Simulation summary

Calculations on stannite-type Cu2HgSiTe4 ((110) plane strained biaxially by +3%) with HISS+SOC yield an atomic volume of 29.0 Å³/atom.

With r2SCAN, we obtain for antifluorite Sr2Si an atomic volume of 37.0 Å³/atom. Experiment gives Sr2Si (Pnma) a volume of 33.35 Å³/atom (diffraction).

Calculations on K2AcAlSe4 (#10) with r2SCAN+SOC yield an atomic volume of 29.7 Å³/atom.

Calculations on CdAgScTe3 (P1) with PET-OMat-S (machine-learned potential) yield an atomic volume of 35.2 Å³/atom.

Calculations on CoS2 (Pnnm) with PBEsol yield an atomic volume of 13.6 Å³/atom. In experiments on CoS2 (Pa-3), the volume is 14.16 Å³/atom (295 K, diffraction).

With PET-MAD-S 1.6 (machine-learned potential), we obtain for Y6P3TeSe2 (C2/m) an atomic volume of 24.5 Å³/atom.

With r2SCAN+rVV10, we obtain for WIr2Ni (#123) an atomic volume of 13.6 Å³/atom.

Calculations on GaSb-I ((111) plane strained biaxially by -1.2%) with r2SCAN+rVV10 yield an atomic volume of 28.0 Å³/atom.

With PBEsol, we obtain for Hf4CB3 (Pm-3m) an atomic volume of 13.3 Å³/atom.

With r2SCAN, we obtain for CaSb2HfO6 (#146) (remark: doubtful) an atomic volume of 16.7 Å³/atom.

With r2SCAN, we obtain for Al3PAs2 (#44) (under 4 GPa pressure) an atomic volume of 21.1 Å³/atom.

Calculations on Co4Rh (#87) ((001) plane strained biaxially by +2%) with HSE06 yield an atomic volume of 12.3 Å³/atom.